Simulation summary

PdNb2Te6, ultrathin sheet, in-plane εxx = εyy = -1.5% / r2SCAN / work function 4.77 eV
rhombohedral ordered Al1.5Ga0.5O3 (R3) / r2SCAN / volume 8.8 Å³ per atom
tetragonal Sr2CuO2Br2 (I4/mmm), (100) plane strained biaxially by +1.2% / PBE+D4 / volume 20.0 Å³ per atom; vs measured: unstrained Sr2CuO2Br2 (I4/mmm): volume = 19.50 Å³/atom (diffraction)
cubic PbF2, at p = 2.5 GPa / PBE+D3(BJ) / static dielectric constant 22.1; vs measured: PbF2 (fluorite, Fm-3m) at ambient pressure: static permittivity = 29 (single crystal, 298 K)
monoclinic Mg2ScGa3O8 (Cm) / LDA / electron effective mass 0.29 electron masses
tetragonal LaPdBiSb (P4/nmm) / PW91 / volume 27.1 Å³ per atom
tetragonal SrRuO3 (I4/mcm) / r2SCAN (remark: doubtful) / formation energy -2.05 eV per atom
orthorhombic Sr2CdWO6 (Pmmn) / PBEsol / energy relative to the I4/m structure 55.47 meV/atom
Pb3Hf2O7 (I4/mmm) / PBEsol / electron effective mass 0.39 electron masses
D022 TiAl3, (001) plane strained biaxially by -3% / PBEsol (remark: doubtful) / energy relative to the unstrained cell 26.83 meV/atom
orthorhombic SrPbHfTiO6 (Pmmm), (001) plane strained biaxially by +1.5% / PET-OMAD-S+D3(BJ) (machine-learned potential) / volume 12.9 Å³ per atom
rhombohedral NbReS2Se2 (R3m), at p = 3 GPa / PBE / density of states within about 0.2 eV of the Fermi level 0.503 states/eV per atom
monoclinic ordered Hf0.5Ti0.5I4 (P2), uniaxial strain ∥ [010]: -0.5% / PBE+D3(BJ) / energy relative to the unstrained cell 0.080 meV/atom / uniaxial stress, positive in tension -0.094 GPa
GaSe, ultrathin sheet / PBEsol+SOC / mean in-plane Young's modulus of the sheet 71.73 N/m
MgZn3S2Te2 (P3m1) / PBE (remark: without LO-TO splitting) / highest zone-center phonon 336 cm⁻¹
SrMgHfZrO6 (Pmm2) / PBE / electron effective mass 0.46 electron masses
trigonal ordered Sn0.25Si0.25Ge0.5 (P3m1), P3m1 ordering, 17% unlike pairs / PBEsol / density 4.889 g/cm³ / mean distance to the nearest neighbour 2.482 Å / lattice constant a 4.123 Å / lattice constant c 20.21 Å
α-Sn (Fd-3m), (001) plane strained biaxially by -1.5% / GFN1-xTB (tight binding) / lowest optical phonon at the zone centre (negative if imaginary) 214.1 cm⁻¹
tetragonal ScTaO4 (P-4m2) / RPBE (remark: doubtful) / electron effective mass 0.71 electron masses
orthorhombic Ni2OSBr2 (Pmm2), at p = 3 GPa / rev-vdW-DF2 / longest distance from Br to its first shell of neighbours 2.398 Å / change in volume -7.008 %
orthorhombic Fe4Co3Ni (Cmmm), uniaxial strain ∥ [010]: -1.5% / PBE / density of states within about 0.2 eV of the Fermi level 1.002 states/eV per atom / spin polarisation near the Fermi level -70.53 % / largest spin moment on one atom 2.752 μB / energy relative to the unstrained cell 0.693 meV/atom / uniaxial stress, positive in tension -1.237 GPa
rutile WO2 / PBE (remark: doubtful) / density of states within about 0.4 eV of the Fermi level 0.263 states/eV per atom
trigonal GeBi2Sb2Te7 (P-3m1) / rev-vdW-DF2 (remark: doubtful: the gap is so narrow that the bands may be inverted) / electron effective mass 0.10 electron masses
tetragonal BaSr2Zr3O9 (P4/mmm) / HSE06@PBE / calculated smallest direct gap 5.473 eV
rhombohedral MgGeN2 (R-3m) / PBEsol / bulk modulus 200 GPa
LaCuOSe (P4/nmm), -0.5% biaxial strain in the (110) plane / r2SCAN+D3(BJ) / hole mass (harmonic mean over directions) 0.651 m_e / energy relative to the unstrained cell 0.457 meV/atom / mean in-plane stress, positive in tension -0.715 GPa; vs measured: LaCuOSe (P4/nmm): hole mass = 1.6 m_e (1.7e+21 carriers per cm³, 298 K, Mg-doped, degenerate p-type, epitaxial film, free-carrier absorption)
ZnTe, +1.5% biaxial strain parallel to (001), zero out-of-plane strain / GW (G0W0 from PBE) / calculated band gap 1.74 eV; vs measured: unstrained ZnTe (zincblende, F-43m): band gap = 2.28 eV (300 K)
Fe3Co4Pt (Cmmm), -1.2% uniaxial strain along [001] / MACE-MPA-0 (machine-learned potential) / energy relative to the unstrained cell 0.554 meV/atom / uniaxial stress, positive in tension -1.154 GPa
LaScAl2O6 (Imm2) / MACE-MPA-0 (machine-learned potential) / lowest optical phonon at the zone centre (negative if imaginary) -116.9 cm⁻¹
monoclinic AsAl2BN4 (Cm) / PBE+D3 / calculated smallest direct gap 1.828 eV
tetragonal Au2GaAlS4 (I-4), at p = 3 GPa / PET-MAD-S 1.6+D3(BJ) (machine-learned potential) / volume 19.9 Å³ per atom
monoclinic Sn3S2Se (P2/m) / PET-OMat-S (machine-learned potential) / formation energy -0.42 eV per atom